* dicesium lithium hexacyanochromate(III) (Fm-3m, cubic): HSE06 calculated smallest direct gap 4.66 eV
* Y3ScAg2 (P4/mmm): r²SCAN (remark: With all its spins parallel, the crystal lies 25 meV per spin above this order in r2SCAN, which is far more than in the model. So its spins don't follow the model, and none of these values can be relied on) mean Sc spin magnetic moment including the spin polarization it induces 1.73 Bohr magnetons
* chromium disilicide (Fddd, orthorhombic): r²SCAN volume 12 Å³/atom [lab value: CrSi2 (P6422): volume = 12.02 Å³/atom (diffraction)]
* Mg2VRh5B2 (P4/mbm, tetragonal): r²SCAN shear modulus of elasticity 96.5 GPa, Young's modulus E 250 GPa, Poisson's ratio ν 0.30, density 8.31 g/cm3, K 206 GPa, universal elastic anisotropy (A_U) 0.13
* ZnMnCr4Te8 (F-43m): HSE06 calculated band gap E_g 0.3 eV
* Rb2Al2Sb2O7 (P-3m1, trigonal): r²SCAN shifted to the HSE06 gap refractive index perpendicular to the c axis at 589 nm 1.82, index of refraction along c at a wavelength of 589 nm 1.75
* C6H10N8O8Zn3 (P2_1/c, monoclinic): r²SCAN+rVV10 incompressibility 28 GPa
* Li4NCl (R-3m, rhombohedral): r²SCAN elastic stiffness constant C11 99.4 GPa, elastic stiffness constant C12 26.1 GPa, elastic stiffness constant C13 15.0 GPa, elastic stiffness constant C33 78.4 GPa, elastic stiffness constant C44 28.3 GPa, elastic stiffness constant C14 -1.1 GPa
* RbNa2CeF6 (R3, rhombohedral): HSE06 calculated smallest direct gap 4.37 eV
* ZnAl3 (Pm-3m, cubic): r²SCAN zinc 3d density of states at the Fermi energy per eV per zinc atom 0.019, aluminum 3p density of states at the Fermi energy per eV per aluminum atom 0.25
* NbV2In (P4/mmm, tetragonal): r²SCAN ρλ figure of merit along the worst transport axis 61.0 ×10⁻¹⁶ Ω m²
* Eu3SbN (Pm-3m, cubic): r²SCAN+rVV10 volume 25 Å³/atom
* NaFeBr4 (P-42c, tetragonal): HSE06 max abs(m) in Fe atomic spheres 3.94 Bohr magnetons, max abs(m) in Br atomic spheres 0.13 Bohr magnetons
* AcBi3S6 (P21/m): r²SCAN+rVV10 number of electrons in occupied 3p states per S atom 4.7, mean energy of the filled sulfur 3p states measured from the valence band edge -2.08 eV
* Tl3Sc(BO3)2 (P-3m1): r²SCAN average electron effective mass 0.71 mₑ
* Sr2Ca4La (P3m1, trigonal): r²SCAN number of electrons in occupied 5d states per La atom 2.6, centre of gravity of the occupied La 5d states with respect to the Fermi energy -0.82 eV, number of electrons in occupied 4f states per La atom 0.1, centre of gravity of the occupied La 4f states with respect to the Fermi energy -0.65 eV
* columbite cobalt niobate: r²SCAN+U average electron effective mass 3.00 mₑ
* RbPu3I8 (R-3m): r²SCAN+rVV10 Bader volume averaged over Rb sites 27.5 Å^3, Bader volume averaged over Pu sites 25.4 Å^3, Bader volume averaged over I sites 53.2 Å^3
* YPdGa (Pnma): r²SCAN d_NN(Pd–Ga) 2.58 Å, d_NN(Y–Pd) 2.93 Å
* ScPtCuAl (F-43m, cubic): r²SCAN DOS at E_F with SOC 0.43 per eV per atom, binding energy per atom relative to free atoms (SOC included) 5.01 eV atom⁻¹
* Ba5Ag2Zn5 (C2/m): r²SCAN average net Bader charge per Ba atom 1.11 e, average net Bader charge per Ag atom -0.88 e, average net Bader charge per Zn atom -0.76 e
* LiNbTe3O12 (P2, monoclinic): r²SCAN DOS effective mass m_d* of the conduction band 0.60 mₑ, conduction band effective density of states N_c at room temperature 1.2e+19 per cm³, energy separation to the next conduction band 1.04 eV, effective mass of a hole (m*_h) 3.2 mₑ, hole DOS effective mass 3.0 mₑ, effective density of states in the valence band at room temperature 1.3e+20 per cm³
* CdMoTeO6 (P-421m): r²SCAN+rVV10 basal-plane hole effective mass 9.0 mₑ, m_h* (∥ c) 1.8 mₑ
* Tl2PbBr4 (Pbam, orthorhombic): r²SCAN+rVV10 shifted to the HSE06 gap index of refraction along a at a wavelength of 589 nm 2.33, b-axis refractive index at 589 nm 2.25, index of refraction along c at a wavelength of 589 nm 2.31
* CuMn3O8 (R-3m): r²SCAN+U+rVV10 ε_2^inter(0.5 eV) 13, ε_2^inter(0.75 eV) 1.9, ε_2^inter(1 eV) 2.8, ε_2^inter(1.25 eV) 4.2, ε_2^inter(1.5 eV) 5.9, ε_2^inter(2 eV) 4.0
* CoCr3Te8 (C2/m, monoclinic): r²SCAN+rVV10 cobalt 3d density of states at the Fermi energy per eV per cobalt atom 0.82, chromium 3d density of states at the Fermi energy per eV per chromium atom 0.31, tellurium 5s density of states at the Fermi energy per eV per tellurium atom 0.011, tellurium 5p density of states at the Fermi energy per eV per tellurium atom 0.47
* Ba2CmMoO6 (P-1, triclinic): r²SCAN+U main component V_zz of the EFG tensor at Ba 4.19 ×10²¹ V/m², EFG asymmetry (Ba) 0.95, absolute value of eQV_zz/h at the barium nucleus 23.9 MHz, highest pure quadrupole resonance frequency of barium 13.6 MHz, main component V_zz of the EFG tensor at Mo 6.58 ×10²¹ V/m², EFG asymmetry (Mo) 0.16
* AuSnGeAs (R3m), 119Sn Mössbauer spectrum: r²SCAN+rVV10 Sn isomer shift δ (vs. CaSnO3 or SnO2) 2.48 mm/s, quadrupole splitting (QS) at the Sn site -0.31 mm/s, main component V_zz of the EFG tensor at Sn 3.69 ×10²¹ V/m², EFG asymmetry (Sn) 0.00
* CdSb2Se4 (C2/m, monoclinic): r²SCAN+rVV10 convex hull distance ΔE_hull 25 meV atom⁻¹, atomization energy per atom 2.92 eV atom⁻¹, density 5.61 g/cm3, formation energy per atom including spin-orbit coupling -0.382 eV atom⁻¹
* Ba2Pr2Co4O11 (P2/m): r²SCAN+U barium 5d density of states at the Fermi energy per eV per barium atom 0.003, praseodymium 5d density of states at the Fermi energy per eV per praseodymium atom 0.008, cobalt 3d density of states at the Fermi energy per eV per cobalt atom 0.17, oxygen 2p density of states at the Fermi energy per eV per oxygen atom 0.11
* CaCu2Ga2 (I4/mmm, tetragonal): r²SCAN (remark: metallic, and in good metals electrons carry most of the heat) B/G ratio 2.34, longitudinal elastic wave velocity (v_l) 4.59 km/s, transverse speed of sound 2.39 km/s, average elastic wave velocity v_m 2.68 km/s, Debye temp. 307 K, lower limit of lattice thermal conductivity 0.77 W/m·K
* SrGaAlS4 (P4/nbm, tetragonal): r²SCAN energy offset between the first and second valence bands 0.00 eV